{"compound": "S", "space_group": "P3_221, no. 154", "system": "(0001) plane strained biaxially by +0.75%", "method": "r2SCAN+D3(BJ)", "mean electron effective mass [electron masses]": 0.67}
{"compound": "delafossite CuTaN2", "space_group": "R-3m, no. 166", "method": "LAK", "computed band gap [eV]": 1.04, "experiment": "optical gap = 1.5 eV (powder, diffuse reflectance)"}
{"compound": "Pt3Al", "space_group": "Pm-3m", "system": "+3% uniaxial strain along [110]", "method": "GGA-PBEsol", "volume [Å³ per atom]": 14.6}
{"compound": "MnRuCo2Sn2", "space_group": "P-3m1, no. 164", "method": "PET-OMat-S (machine-learned potential)", "lowest optical phonon at the zone centre (negative if imaginary) [cm⁻¹]": 127.0}
{"compound": "ScGaAl2N4", "space_group": "P3m1", "method": "GGA-PBE", "remark": "doubtful: it includes the strain energy of another functional's geometry", "formation energy [eV per atom]": -1.09}
{"compound": "ordered Si0.1Ge0.9", "space_group": "Imm2, no. 44", "method": "GFN1-xTB (tight binding)", "volume [Å³ per atom]": 24.1}
{"compound": "1T-PtSe2", "space_group": "P-3m1", "system": "-1.5% biaxial strain in the (0001) plane", "method": "PBE+D3(BJ)", "strain normal to the (0001) plane [%]": 2.184}
{"compound": "La2Zn17", "space_group": "R-3m, no. 166", "method": "r²SCAN", "density of states within about 0.4 eV of the Fermi level [states/eV per atom]": 0.248}
{"compound": "Sc2InBN4", "space_group": "P2/m, no. 10", "method": "r²SCAN", "computed smallest direct gap [eV]": 1.616}
{"compound": "HfZrTaN3", "space_group": "P-3m1, no. 164", "method": "GGA-PBEsol", "density of states within about 0.4 eV of the Fermi level [states/eV per atom]": 0.331}
{"compound": "D019 Zr3Al", "method": "MS2", "density of states within about 0.2 eV of the Fermi level [states/eV per atom]": 0.849}
{"compound": "InGa3Se2S2", "space_group": "P3m1", "system": "+2% uniaxial strain along [11-20]", "method": "HSE06@PBE", "computed smallest direct gap [eV]": 1.394}
{"compound": "Bi2TiAlO6", "space_group": "P4/mmm, no. 123", "method": "DFT-LDA", "remark": "doubtful: it includes the strain energy of another functional's geometry", "formation energy [eV per atom]": -2.32}
{"compound": "TaVO4", "space_group": "Pmn21", "method": "GGA-PBEsol", "remark": "doubtful", "largest spin moment on one atom [μB]": 1.329}
{"compound": "Y2ScGaN4", "space_group": "P2/m", "method": "r²SCAN", "elastic Debye temperature [K]": 593.9}
{"compound": "Li2CuClBr2", "space_group": "P3m1, no. 156", "method": "HSE", "computed band gap [eV]": 3.61}
{"compound": "breithauptite (NiSb)", "space_group": "P6_3/mmc, no. 194", "system": "+2% (0001) biaxial strain, out-of-plane dimension fixed", "method": "GGA-PBEsol", "remark": "without LO-TO splitting", "highest zone-center phonon frequency [cm⁻¹]": 252}
{"compound": "V2Sn2S7Se", "space_group": "Cm, no. 8", "system": "spin-polarized, FM", "method": "vdW-DF-cx", "density of states within about 0.4 eV of the Fermi level [states/eV per atom]": 0.490, "spin polarisation near the Fermi level [%]": 39.07, "largest spin moment on one atom [μB]": 0.997}
{"compound": "ZrPtNi2Si4", "space_group": "Pm, no. 6", "system": "under +4.5% shear between [010] and [001]", "method": "MACE-MPA-0 (machine-learned potential)", "energy relative to the unstrained cell [meV/atom]": 4.043, "shear stress [GPa]": 1.927}
{"compound": "HfSn3Te8", "space_group": "R-3m", "method": "r²SCAN", "density of states within about 0.4 eV of the Fermi level [states/eV per atom]": 0.564}
{"compound": "CaMnSnO4", "space_group": "Imma, no. 74", "method": "rigid-ion Morse (force field)", "remark": "without LO-TO splitting", "highest zone-center phonon frequency [cm⁻¹]": 758}
{"compound": "Li7NbO6", "space_group": "R3, no. 146", "system": "+2% (0001) biaxial strain, out-of-plane dimension fixed", "method": "GGA-PBE", "remark": "doubtful", "mean electron effective mass [electron masses]": 2.62}
{"compound": "GaAl2PAs2", "space_group": "P3m1, no. 156", "system": "[0001] axis strained by +1.5%, remaining dimensions unchanged", "method": "GGA-PBE", "mean electron effective mass [electron masses]": 0.08}
{"compound": "GeSb2S2Te2", "space_group": "Cm, no. 8", "method": "r²SCAN", "remark": "doubtful: the gap is so narrow that the bands may be crossed or inverted", "computed band gap [eV]": 0.10}
{"compound": "CoIrAl2", "space_group": "Fm-3m, no. 225", "method": "GGA-PBE", "density [g/cm³]": 9.900, "mean distance to the nearest neighbour [Å]": 2.552, "lattice constant a [Å]": 5.894, "mean distance from the Co site to its 8 nearest neighbours [Å]": 2.552}
{"compound": "Ba2TiPbO6", "space_group": "Amm2", "system": "+3.6% biaxial strain in the (100) plane", "method": "GGA-PBEsol", "computed band gap [eV]": 0.71}
{"compound": "Ni2GaBi", "space_group": "Pmn2_1, no. 31", "system": "uniaxially strained by -1.5% along [001]", "method": "GGA-PBEsol", "density of states within about 0.2 eV of the Fermi level [states/eV per atom]": 0.610}
{"compound": "rock-salt SrSe", "space_group": "Fm-3m", "system": "at 4 GPa", "method": "r²SCAN", "lattice constant a [Å]": 6.121, "density [g/cm³]": 4.825, "mean distance to the nearest neighbour [Å]": 3.061, "shortest distance from Sr to its first shell of neighbours [Å]": 3.061, "longest distance from Sr to its first shell of neighbours [Å]": 3.061, "change in volume [%]": -7.289, "experiment": "SrSe (Fm-3m) at ambient pressure: density = 4.54 g/cm³; SrSe (rock-salt (B1), Fm-3m) at ambient pressure: a = 6.234 Å"}
{"compound": "Ba3Ti2SnO9", "space_group": "P4/mmm, no. 123", "method": "GGA-PBE", "volume [Å³ per atom]": 13.5}
{"compound": "Mg2ZnSe2Te", "space_group": "Immm, no. 71", "method": "PET-OMat-S (machine-learned potential)", "bulk modulus [GPa]": 55}
{"compound": "Al2AsSb", "space_group": "C222", "system": "-4.5% uniaxial strain along [100]", "method": "GGA-PBE", "volume [Å³ per atom]": 26.4}
{"compound": "In2O", "space_group": "Pn-3m, no. 224", "method": "WC", "density of states within about 0.2 eV of the Fermi level [states/eV per atom]": 0.504}